Computed values

Compound  Symmetry  Case  Method  Result  observed
cubic perovskite NbO3Sr  Pm-3m  -  r²SCAN  least plasma energy over polarisations 4.81 eV; ratio of the second-greatest to the greatest of the three principal plasma energies 1; share of sunlight that a flat surface absorbs 34 %; transmittance of daylight through a film 10 nm thick 97 %; plasmonic quality −ε1/ε2 at 633 nm 5.26; reflectance at 633 nm 83 %  -
Ag2GeSrTe4  I222  -  r²SCAN  volume 31.6 Å³/atom  -
Ga6SnTe10  C2  -  r2SCAN+rVV10  computed band gap 0.90 eV  -
Be2GeP4Sn  I-4  -  AMSET without the carriers' screening of phonons (r2SCAN's bands fitted to HSE06's, with spin-orbit coupling)  share of polar phonons in the pure crystal's scattering of electrons at 900 K 90 %; ratio of the best axis's peak power factor with electrons at 900 K by AMSET to the worst axis's at that doping 1.3; peak power factor with electrons at 900 K by AMSET along the best axis 73.3 μW/(cm K²); conductivity with 10¹⁹ electrons per cm³ at 900 K by AMSET 66 S/cm; mobility with 10¹⁹ electrons per cm³ at 900 K by AMSET 41 cm²/(V s)  -
Ba3CaPd  Cm  gap: HSE06  r2SCAN, with independent particles  thickness for an optical density of 3 at 193 nm 107 nm; film's refractive index n at 193 nm 0.75; film's extinction coefficient k at 193 nm 1.06  -
O9SrV4  P4/n  -  r²SCAN  volume 13.3 Å³/atom  volume 13.19 Å³/atom (diffraction)
MgNiTi  P4/nmm  -  r2SCAN with the coupling to phonons  Sommerfeld coefficient γ in r2SCAN, with any correction for spin-orbit coupling 10.38 mJ/(mol K²)  -
Na2PtS2  Cmc2_1  (010) slab  r2SCAN+rVV10  surface energy 0.72 J/m2  -
Hf3Si2  P4/mbm  (201) slab  r2SCAN+rVV10  surface energy 2.36 J/m2  -
Ga8O14Si  Pmc2_1  -  r²SCAN  net magnetic moment 0.00 μB/atom  -
F4NiSn  C2/c  -  r2SCAN+U  largest atomic moment 1.75 μB; magnetisation 0.00 T; lead of parallel spins over the best other order -12 meV per magnetic atom  -
scandium monotelluride  P6_3/mmc  -  phonons alone in r2SCAN, at 300 K  mean free path of electrons at 300 K in r2SCAN 4.2 nm  -